Calculated properties

TiMn2Al5 (space group I4/mmm), (116) face by r²SCAN → surface energy 1.74 J/m2
Mg8Zn7PbSi16As32 (space group I-4), non-spin-polarized by r²SCANh → density 4.23 g/cc
ZnAl4As4Se (space group R3m) by r²SCAN+rVV10 → particle flatness (Wulff model) 1
Mg2Cu3Zn (space group R-3m) by r²SCAN+rVV10 → calculated bandgap energy 0.00 eV
Cu2MgSiSe2S2 (space group C2) by a search for surface states (r²SCAN) → calculated in-gap extent of unoccupied surface states below the bulk CBM 0.00 eV, calculated band gap narrowing due to occupied surface states 0.00 eV, calculated combined extension of occupied and unoccupied surface states into the gap 0.00 eV
Zn17W18TcN36 (space group Cm) by r²SCAN (remark: the magnetic order is undecided) → max. atomic moment 0.61 μB, magnetisation μ_0M 0.02 T, E(lowest non-FM order) − E(FM) 0.0 meV per magnetic atom
InHf3N2 (space group P63/mmc) by r²SCAN → magnetic moment per atom 0.00 μ_B/atom
Hf3Ni4As4 (space group Immm) by r²SCAN+rVV10 → modulus of rigidity 66 GPa, Young's modulus 176 GPa
orthorhombic barium indium oxide, (110) face by band alignment in G0W0 (on r²SCAN's bands) (remark: about 1.6 eV more on a face of like energy) → G₀W₀ ionisation potential (IP) 4.90 eV, EA (G0W0, most stable surface) 2.31 eV
Mg2PN3 (space group Cmc21) by r²SCAN → atomic volume 10.7 Å3/atom; vs expt.: volume = 10.87 Å³/atom (diffraction)
Tl2PbMo2O8 (space group R-3m) by r²SCAN+rVV10 → magnetic moment per atom 0.00 μ_B/atom
wurtzite-derived magnesium germanium nitride by a search for surface states (r²SCAN+rVV10) (remark: may differ on a face or cut of like energy) → calculated in-gap extent of unoccupied surface states below the bulk CBM 0.33 eV, calculated band gap narrowing due to occupied surface states 0.26 eV, calculated combined extension of occupied and unoccupied surface states into the gap 0.59 eV